Al3GaIn2P6 (space group P3m1); PET-OMat-S (machine-learned potential); elastic tensor component C44 34.33 GPa; Poisson's ratio (Hill) 0.265; calculated Vickers hardness (empirical relation) 6.022 GPa; polycrystalline longitudinal elastic wave velocity vl 6.007 km s⁻¹; shear sound speed (polycrystalline) 3.395 km s⁻¹; Debye temperature derived from elastic moduli 397.4 K
Heusler AlCo2Ti, +3.6% biaxial strain in the (001) plane, other dimensions held; PBEsol; magnetic moment 0.25 μB per atom; vs measured: unstrained AlCo2Ti (Fm-3m): saturation moment per atom = 0.185 μB
Al3B2P3As2 (space group R3m), +1.5% biaxial strain in the (0001) plane, other dimensions held; revTPSS; theoretical lowest direct band-gap energy E_dir 0.615 eV
Sr4SSe3 (space group Pmmm); r2SCAN; mean atomic volume 30.0 Å^3/atom
Co2MnGe (space group Fm-3m), +1.6% uniaxial strain along [111], other dimensions held; PBEsol; magnetic moment 1.25 μB per atom; vs measured: unstrained Co2MnGe (L21, Fm-3m): saturation moment per atom = 1.28 μB (spontaneous magnetisation at 4.2 or 5 K)
ordered Mg0.4Cd0.2Zn0.4Te (space group R3m); HSE06; theoretical lowest direct band-gap energy E_dir 2.091 eV; hole effective mass (harmonic mean over directions) 0.373 m_0
L12 Pt3Ni; HSE12s (remark: doubtful); mean atomic volume 14.4 Å^3/atom
TiWPtAl3 (space group Amm2), -3% uniaxial strain along [010], other dimensions held; r2SCAN (remark: without LO-TO splitting); maximum zone-center phonon frequency (no LO-TO splitting) 396 1/cm